Calculated properties

Task: estimate the DFT-LDA result for CaCs2Se2 (No. 15).
Answer: computed width of the largest electronic gap close to EF 1.851 eV and computed occupied-unoccupied gap 1.851 eV

Q: What does r²SCAN give for In4P3As (No. 156)?
A: The computed width of the largest electronic gap close to EF is 0.741 eV and the computed occupied-unoccupied gap is 0.741 eV.

Task: estimate the PBEsol+D3(BJ) result for a substitutional indium impurity at the tin site in Sn2SrCs2S4 (No. 12) (sublattice concentration 1/6).
Answer: computed width of the largest electronic gap close to EF 0.586 eV and computed occupied-unoccupied gap 0.000 eV

Q: What does HSE give for Zn5MgSSe5 (No. 6)?
A: The computed width of the largest electronic gap close to EF is 2.689 eV and the computed occupied-unoccupied gap is 2.689 eV.

Experiment gives undoped CuSiO3 (dehydrated dioptase, R-3) a band gap of 3.52 eV (powder, 300 K, UV-VIS reflectance).
Task: estimate the LDA+U+SOC result for a substitutional vanadium impurity at the copper site in CuSiO3 (No. 51) (doped with 25% vanadium) (remark: not the ground state).
Answer: computed width of the largest electronic gap close to EF 0.729 eV and computed occupied-unoccupied gap 0.000 eV

When undoped GaAgS2 (chalcopyrite, I-42d) is measured, the band gap is 2.64 eV (298 K, direct).
Task: estimate the revPBE0 result for a substitutional bismuth impurity at the silver site in chalcopyrite GaAgS2 (doped with 12.5% bismuth).
Answer: computed width of the largest electronic gap close to EF 1.317 eV and computed occupied-unoccupied gap 1.252 eV

As measured, undoped MgSnN2 (alloy, Fm-3m) has a band gap of 2.3 eV.
Q: What does HSE give for Ga substituting for Sn in MgSnN2 (I-42d) (1 in 8)?
A: The computed width of the largest electronic gap close to EF is 1.853 eV, the computed occupied-unoccupied gap is 0.000 eV and the maximum spin magnetic moment on a single atom is 0.164 μB.

Q: What does CAM-B3LYP give for a neutral zinc-site vacancy (site 5 of 5) in Zn5Hg3S7Se (No. 156) (48 atoms/cell) (remark: doubtful: the run may have ended in a false, metastable or unconverged electronic or spin state)?
A: The computed width of the largest electronic gap close to EF is 2.085 eV, the computed occupied-unoccupied gap is 0.000 eV, the total magnetization of the cell is 0.000 μB and the maximum spin magnetic moment on a single atom is 0.122 μB.

Task: estimate the DFT-LDA result for a neutral Cl interstitial in Rb2ScInCl6 (R-3) (30-atom cell).
Answer: computed width of the largest electronic gap close to EF 1.742 eV and computed occupied-unoccupied gap 0.172 eV

Task: estimate the rVV10 result for a neutral selenium-site vacancy (site 1 of 4) in Ga3In5Te4Se4 (No. 8) (48 atoms/cell).
Answer: computed width of the largest electronic gap close to EF 0.287 eV and computed occupied-unoccupied gap 0.287 eV

Task: estimate the r²SCANh result for Ga7AsSb6 (No. 44).
Answer: computed width of the largest electronic gap close to EF 0.746 eV and computed occupied-unoccupied gap 0.746 eV

When undoped MgO (magnesia, Fm-3m) is measured, the band gap is 7.8 eV.
Q: What does r²SCAN give for a substitutional niobium impurity at the magnesium site in rock-salt MgO (doped with 12.5% niobium)?
A: The computed width of the largest electronic gap close to EF is 3.820 eV and the computed occupied-unoccupied gap is 0.622 eV.

Q: What does vdW-DF-cx give for a substitutional magnesium impurity at the sodium site in GaNaSi (No. 164) (sublattice concentration 1/18)?
A: The computed width of the largest electronic gap close to EF is 0.201 eV and the computed occupied-unoccupied gap is 0.000 eV.

Task: estimate the HSE result for a neutral oxygen-site vacancy (site 3 of 5) in W2AgYO8 (No. 12) (24 atoms/cell) (remark: doubtful).
Answer: computed width of the largest electronic gap close to EF 2.168 eV

Q: What does sX-LDA give for InAl2P2As (Cm)?
A: The computed width of the largest electronic gap close to EF is 1.822 eV and the computed occupied-unoccupied gap is 1.822 eV.

When Ta2MgO6 (P42/mnm) is measured, the optical gap is 4.28 eV (at an unstated temperature, from the absorption edge in transmission, on a single crystal).
Task: estimate the PBEsol0 result for a substitutional cobalt impurity at the magnesium site in Ta2MgO6 (No. 136) (sublattice concentration 1/4).
Answer: computed width of the largest electronic gap close to EF 4.565 eV, computed occupied-unoccupied gap 4.565 eV, total magnetization of the cell 3 μB and maximum spin magnetic moment on a single atom 2.690 μB

Task: estimate the r²SCAN+D4 result for a neutral cesium-site vacancy in AgRbCsSb (No. 11) (32 atoms/cell).
Answer: computed width of the largest electronic gap close to EF 1.362 eV and computed occupied-unoccupied gap 0.000 eV

Q: What does HSE give for a substitutional phosphorus impurity at the nitrogen site (6-fold site) in TiCaN2 (No. 59) (sublattice concentration 1/16)?
A: The computed width of the largest electronic gap close to EF is 1.627 eV and the computed occupied-unoccupied gap is 1.627 eV.

Q: What does TASK give for a substitutional sodium impurity at the gallium site (site 1 of 3) in Ga7Te10 (No. 155) (sublattice concentration 1/14)?
A: The computed width of the largest electronic gap close to EF is 1.193 eV and the computed occupied-unoccupied gap is 1.193 eV.

Q: What does HSE06+D3(BJ) give for a substitutional phosphorus impurity at the selenium site (site 7 of 9) in Hf5SSe9 (No. 1) (sublattice concentration 1/18)?
A: The computed width of the largest electronic gap close to EF is 0.949 eV and the computed occupied-unoccupied gap is 0.000 eV.

Task: estimate the HSE result for Ga2Zn3Ge3N8 (No. 81).
Answer: computed width of the largest electronic gap close to EF 2.724 eV and computed occupied-unoccupied gap 2.724 eV

Q: What does HSE give for a neutral nitrogen-site vacancy (site 2 of 7) in AlIn2Sc4N7 (No. 44) (28 atoms/cell)?
A: The computed width of the largest electronic gap close to EF is 1.536 eV and the computed occupied-unoccupied gap is 0.000 eV.

Q: What does GGA-PBEsol give for a substitutional gallium impurity at the zinc site (site 2 of 2) in Zn2Be2MgS5 (No. 160) (sublattice concentration 1/6) (remark: doubtful: the moment doesn't fit the electron count, so bands are partly filled on this k-mesh)?
A: The computed width of the largest electronic gap close to EF is 2.145 eV and the computed occupied-unoccupied gap is 0.000 eV.

Task: estimate the RS-DDH result for a neutral native sulfur interstitial in Pt3Rb2S4 (No. 69) (36 atoms/cell).
Answer: computed width of the largest electronic gap close to EF 2.564 eV and computed occupied-unoccupied gap 2.564 eV